{"formula": "Mg₅Rh₄Hg₂", "sg": "I4/mmm", "xc": "r²SCAN", "bulk modulus K [GPa]": 91}
{"formula": "Th₄Ge₃", "sg": "I4̄3d", "xc": "r²SCAN", "bulk modulus K [GPa]": 85}
{"formula": "Dy₂O₃", "sg": "R3̄c", "measured": "Dy2O3 (Ia-3): bulk modulus 150 GPa (293 K)", "xc": "r²SCAN", "bulk modulus K [GPa]": 154}
{"formula": "Sc₆GeSe₅", "sg": "C2/m", "xc": "r²SCAN", "bulk modulus K [GPa]": 84}
{"formula": "Mg₃WO₆", "sg": "Ia3̄", "xc": "r²SCAN", "bulk modulus K [GPa]": 148}
{"formula": "NbPd2", "sg": "I4/mmm", "xc": "r²SCAN", "bulk modulus K [GPa]": 209}
{"formula": "Ba₃Pd₈Hg", "sg": "R3m", "xc": "r²SCAN", "bulk modulus K [GPa]": 89}
{"formula": "GeW9O30", "sg": "P-1", "xc": "r2SCAN+U", "bulk modulus K [GPa]": 41}
{"formula": "SrCaTeSe", "sg": "R3m", "xc": "r2SCAN+rVV10", "bulk modulus K [GPa]": 44}
{"formula": "CuInSe2", "sg": "P2/m", "measured": "CuInSe2 (I-42d): bulk modulus 72 GPa (X-ray diffraction in a diamond anvil cell)", "xc": "r2SCAN+rVV10", "bulk modulus K [GPa]": 33}
{"formula": "Hf₉Ga₂C₆", "sg": "P3̄1m", "xc": "r²SCAN", "bulk modulus K [GPa]": 143}
{"formula": "YAl₇N₈", "sg": "Pmc2₁", "xc": "r²SCAN", "bulk modulus K [GPa]": 191}
{"formula": "KNa(HNO3)4(NO3)2", "sg": "P1", "xc": "r2SCAN+rVV10", "bulk modulus K [GPa]": 15}
{"formula": "LiMgPt₂", "sg": "Fm3̄m", "xc": "r²SCAN", "bulk modulus K [GPa]": 126}
{"formula": "ScGaO₃", "sg": "P6₃cm", "xc": "r²SCAN", "bulk modulus K [GPa]": 198}
{"formula": "W₂Sb₄O₁₃", "sg": "P1", "xc": "r2SCAN+U", "bulk modulus K [GPa]": 65}
{"formula": "GdAsO₄", "sg": "I4₁/amd", "xc": "r²SCAN", "bulk modulus K [GPa]": 135}
{"formula": "ThRu4Si6", "sg": "I-42m", "xc": "r2SCAN+rVV10", "bulk modulus K [GPa]": 188}
{"formula": "PtGa₅Al₃O₁₄", "sg": "P1", "xc": "r²SCAN", "bulk modulus K [GPa]": 231}
{"formula": "RbHf₅N₆", "sg": "P6̄m2", "xc": "r²SCAN", "bulk modulus K [GPa]": 189}
{"formula": "Mn₃Ga₄", "sg": "C2/m", "xc": "r²SCAN", "bulk modulus K [GPa]": 78}
{"formula": "Au₄Al₃", "sg": "I4/mmm", "xc": "r²SCAN", "bulk modulus K [GPa]": 129}
{"formula": "HfCu₂Si₂", "sg": "Cmcm", "xc": "r²SCAN", "bulk modulus K [GPa]": 142}
{"formula": "Li₂₁Pd₁₆H₂₁", "sg": "I4/mmm", "xc": "r²SCAN", "bulk modulus K [GPa]": 67}